Simulation summary

SevenNet-0 (machine-learned potential) run on K2NiF4-type SRO214 finished: formation energy = -2.11 eV per atom
LDA (VWN) run on Zn2Pd3AgMg2 in Fmmm finished: density of states within about 0.4 eV of the Fermi level = 0.328 states/eV per atom
r2SCAN run on CdBeSe2 in Pmc21, As_Se (site 1 of 2), 1 in 16 finished: calculated widest gap near the Fermi level = 1.954 eV, calculated gap between filled and empty levels = 0.000 eV
HSE06 run on Zr3ScY2N6(010) slab in C2/m, 14.7 Å film (remark: doubtful: it includes the strain energy of another functional's geometry) finished: surface energy = 2.51 J/m²
r2SCAN run on Rh6FeNb in P4/mmm, Fe_Nb^{0}, 32-atom cell, from the pure elements finished: formation energy = 2.06 eV
GAM run on ZrTi2N3 in P-3m1 finished: density of states within about 0.4 eV of the Fermi level = 0.411 states/eV per atom
TM run on ordered Mg0.25Cd0.75S in P-43m finished: calculated band gap = 1.77 eV
HSEsol run on Zn2Pt2Ti(001) slab in C2/m, 13.3 Å film (remark: doubtful: it includes the strain energy of another functional's geometry) finished: surface energy = 1.51 J/m²
PBEsol+U+SOC run on LiCrSe2 in R-3m, (11-20) surface, 14.6 Å film (remark: doubtful: it includes the strain energy of another functional's geometry) finished: surface energy = 0.85 J/m²
PBEsol run on Sc2Zn2Sn, (100) film, about 10 Å thick (on the ordered crystal's own axes), with Lu for the outermost Sc finished: calculated band gap = 0.00 eV
HSE06 run on Ni2TiHf2(001) slab in Immm, 12.6 Å film finished: work function = 3.21 eV
r2SCAN run on ZnCuAgY3Mg3 in P-6, Cu_Mg^{0}, 27-atom cell, from the pure elements finished: formation energy = 0.47 eV
MS-PBEl run on GaAu2Zr, slab model of the (110) surface, about 9 Å thick, with Ag for the outermost Au finished: density of states within about 0.2 eV of the Fermi level = 0.595 states/eV per atom
PBEsol run on Rh2LaSi2N(100) slab in I4/mmm, 4.0 Å film finished: surface energy = 1.76 J/m²
rev-vdW-DF2 run on B2 PtSc(110) slab, 9.2 Å film finished: density of states within about 0.2 eV of the Fermi level = 0.471 states/eV per atom
r2SCAN+rVV10 run on Sr4HgSn2 in R-3m, Bi substituting for Sn, 1 in 8 finished: largest spin moment on one atom = 0.045 μB
HSE06 run on SnIn2Ag8(100) slab in C2/m, 14.3 Å film (remark: doubtful: it includes the strain energy of another functional's geometry) finished: surface energy = 0.87 J/m²
HISS run on Cr5V3(110) slab in P4/mmm, 8.1 Å film (remark: doubtful: it includes the strain energy of another functional's geometry) finished: surface energy = 3.59 J/m²
r2SCAN+rVV10 run on Al5Ga2P4As3 in R3m, Si_P (site 3 of 4), 1 in 16 (remark: doubtful: the moment doesn't fit the electron count, so bands are partly filled on this k-mesh) finished: net spin moment of the cell = 0.556 μB, largest spin moment on one atom = 0.122 μB
r2SCAN run on SnAgMg in I4/mmm finished: density of states within about 0.4 eV of the Fermi level = 0.333 states/eV per atom
PBEsol run on chalcopyrite silver thioaluminate in I-42d, Ta_Ag, 1 in 10 finished: net spin moment of the cell = 3.926 μB, largest spin moment on one atom = 1.541 μB
r2SCAN+rVV10 run on carbon in R-3m, Ge_C (site 2 of 2), 1 in 52 (remark: doubtful: the cells may differ in a second way, such as a distortion that only some of them made, so their differences needn't come from the stated change) finished: lattice constant a = 2.472 Å, lattice constant c = 21.23 Å, mean distance from the doped site to its 3 nearest neighbours = 1.794 Å, change in volume per atom = 5.277 %
PBEsol run on Mo5Ta4Ti(110) slab in P4/mmm, 4.5 Å film (remark: doubtful) finished: density of states within about 0.2 eV of the Fermi level = 1.491 states/eV per atom
r2SCAN run on CsCl-type ZnSc finished: volume = 18.5 Å³ per atom [experiment: volume 18.80 Å³/atom (diffraction)]
r2SCAN run on OsMn4Ge in Cmmm finished: net magnetic moment = 2.30 μB per atom
HSE12s run on Sn3CuO4 in Amm2, sheet, 1 layer finished: calculated band gap = 0.00 eV
r2SCAN+rVV10 run on Sn3Ge3Si10 in Cm, In substituting for Ge (site 1 of 3), 1 in 6 (remark: doubtful: it includes the strain energy of another functional's geometry) finished: substitution energy = 0.77 eV
HSE06@PBE run on ordered AlTe0.5Se0.5, two-dimensional structure finished: ionization potential = 5.64 eV
DD-r2SCANH run on TiZnSiO5 in Cc, In_Zn, 1 in 4 (remark: doubtful) finished: calculated widest gap near the Fermi level = 3.028 eV
PBE0 run on VTiO3 in R32 finished: calculated widest gap near the Fermi level = 1.845 eV, calculated gap between filled and empty levels = 1.845 eV, largest spin moment on one atom = 2.288 μB
MACE-MPA-0 (machine-learned potential) run on Mo6Ti(100) slab in Fmmm, 7.8 Å film finished: surface energy = 3.07 J/m²
PET-OMat-S (machine-learned potential) run on Cu6Pd2AuPt3 in I4mm finished: volume = 13.9 Å³ per atom